First-principles data

| formula | symmetry | case | lab value | method | remark | result |
|---|---|---|---|---|---|---|
| C3N | Cmmm | neutral N vacancy, 32-atom cell, C-rich | - | rVV10 | doubtful: the cell isn't fully relaxed | E_form 4.90 eV |
| LaYAuZn | P4mm, No. 99 | neutral yttrium vacancy, 32-atom cell, from the pure elements | - | SevenNet-0 (machine-learned potential) | - | E_form 1.07 eV |
| Fe5Rh | - | (100) film, about 13 Å thick | - | HSE06 | - | net spin moment 2.63 μB per atom |
| Sc2Au2Zn3 | - | (100) film, about 9 Å thick (on the ordered crystal's own axes), with Ag for the outermost Au | - | vdW-DF-C09 | - | WF 3.19 eV |
| In2Ga2AlAs5(100) | I-4m2, No. 119 | 4.1 Å film | - | HSE06 | - | surface energy γ 0.50 J m-2 |
| Ti2NbAl3(11-20) | P-3m1, No. 164 | 6.8 Å film | - | LDA | - | WF 4.27 eV |
| Sc2V3O8 | C2/m, No. 12 | - | - | MACE-MPA-0 (machine-learned potential) | without LO-TO splitting | top zone-centre optical mode 651 1/cm |
| Cd6Zn2SSe7 | P3m1 | neutral Cd vacancy (site 4 of 6), 48-atom cell | - | r2SCAN+D3(BJ)-ATM | doubtful: the moment doesn't fit the electron count, so bands are partly filled on this k-mesh | total magnetization of the cell 1.111 μB; largest atomic spin magnetic moment 0.222 μB |
| gallium monoxide | Immm, No. 71 | silicon substitutional on gallium, 1 in 18 | - | r²SCAN | - | cell length a 3.251 angstrom; b lattice parameter 3.971 angstrom; cell length c 8.239 angstrom; average bond length at the dopant site (4 nearest neighbors) 1.783 angstrom; change in cell volume per atom -0.614 % |
| TiNb2N3(11-20) | P-6m2, No. 187 | 8.7 Å film | - | r2SCAN+D3(BJ)+SOC | - | density of states within about 0.2 eV of the Fermi energy 0.538 states/eV per atom |
| BaPdInGa | R3m | - | - | rMGGAC | - | calculated VBM–CBM gap 0.00 eV |
| Au2Cu3Zn3 | Pmmm, No. 47 | cadmium substitutional on copper (next to 4 Au, 4 Cu and 4 Zn), 1 in 12 | - | BEEF-vdW | doubtful | density of states within about 0.4 eV of the Fermi energy 0.258 states/eV per atom |
| silver thiophosphate | Pmn2_1, No. 31 | - | band gap = 2.43 eV (powder, diffuse reflectance) | M06-SX | - | calculated VBM–CBM gap 2.51 eV |
| TlNbOF4 | C2, No. 5 | - | - | DD-RSH-CAM | - | calculated maximum bandgap in the neighbourhood of the Fermi energy 6.776 eV; calculated energy gap between occupied and unoccupied states 6.776 eV |
| Pd2B | Pnnm | W substituting for Pd, 1 in 16 | - | PET-MAD-S 1.6 (machine-learned potential) | - | substitution energy E_sub 2.09 eV |
| Tc2P3(100) | C2/m, No. 12 | 10.2 Å film | - | HSE06 | doubtful: it includes the strain energy of another functional's geometry | surface energy γ 1.48 J m-2 |
| MgHgS2 | Pmc21 | (010) surface, 21.0 Å film | - | HSE06 | - | calculated minimum vertical band gap 2.343 eV |
| MgRhPdZn(110) | F-43m, No. 216 | 8.6 Å film | - | MVS | doubtful | density of states within about 0.2 eV of the Fermi energy 0.252 states/eV per atom |
| Ba2PtPd3Ga4 | C222, No. 21 | lithium substitutional on gallium (site 2 of 3), 1 in 12 | - | PET-OMat-S (machine-learned potential) | - | substitution energy E_sub 0.16 eV |
| Zr2Nb2Pd | I4/mmm, No. 139 | - | - | LDA | - | density of states within about 0.4 eV of the Fermi energy 0.923 states/eV per atom |
| TaMoS2Te2 | Pm, No. 6 | sheet, 3 layers | - | rVV10 | - | energy of cleavage 0.57 J m-2 |
| Sn3SiGe | R3m | - | - | r²SCAN | - | density 5.163 g/cm^3; average nearest-neighbor distance 2.604 angstrom; cell length a 4.365 angstrom; cell length c 53.42 angstrom; mean separation ⟨d⟩ between germanium and its 4 closest neighbors 2.631 angstrom; mean separation ⟨d⟩ between silicon and its 4 closest neighbors 2.612 angstrom |
| TiV8Mo3 | P3m1, No. 156 | tungsten substitutional on molybdenum (next to 3 Mo, 1 Ti and 12 V), 1 in 9 | - | HSE06 | - | density of states within about 0.4 eV of the Fermi energy 0.442 states/eV per atom |
| V4Mo5 | C2/m | (110) surface, 7.4 Å film | - | PBEsol | - | density of states within about 0.2 eV of the Fermi energy 0.972 states/eV per atom |
| W3VSe8 | P-6m2, No. 187 | iodine substitutional on selenium (site 3 of 4), 1 in 24 | - | PBEsol+DMFT | - | largest long-lived d-shell local moment in the paramagnetic state 0.622 μB; max. d-shell μ_inst 1.914 μB |
| Ta2Mn3Si(10-10) | P6_3/mmc, No. 194 | 4.2 Å film | - | PBEsol | - | surface energy γ 3.53 J m-2 |
| Ba3Ga2Si4(001) | C2/m, No. 12 | 8.8 Å film | - | SOGGA | - | density of states within about 0.2 eV of the Fermi energy 0.305 states/eV per atom |
| Mg2Ag3Cd3 | P-6m2, No. 187 | indium substitutional on cadmium, 1 in 9 | - | PBEsol | - | density of states within about 0.4 eV of the Fermi energy 0.276 states/eV per atom |
| α-uranium trioxide | P-3m1, No. 164 | neutral hydrogen in an interstitial position, 36-atom cell, O-rich | - | OFR2 | doubtful: it includes the strain energy of another functional's geometry | E_form -0.25 eV |
| Ag4Cu3 | R3m | neutral Cu vacancy (site 1 of 3), 28-atom cell | - | r²SCAN | - | average outward displacement of the defect's nearest neighbors -0.018 angstrom; largest displacement of a host atom 0.042 angstrom |
| FeRh5Ga4(110) | P4/mmm, No. 123 | 6.3 Å film | - | AM05 | - | net spin moment 0.41 μB per atom |
| CaScSe2 | - | (100) film, about 8 Å thick ({110} on the underlying cubic axes) | - | PBEsol | - | cell length a 3.967 angstrom; b lattice parameter 11.25 angstrom; average nearest-neighbor distance 2.696 angstrom; thickness between the outermost atoms 6.303 angstrom |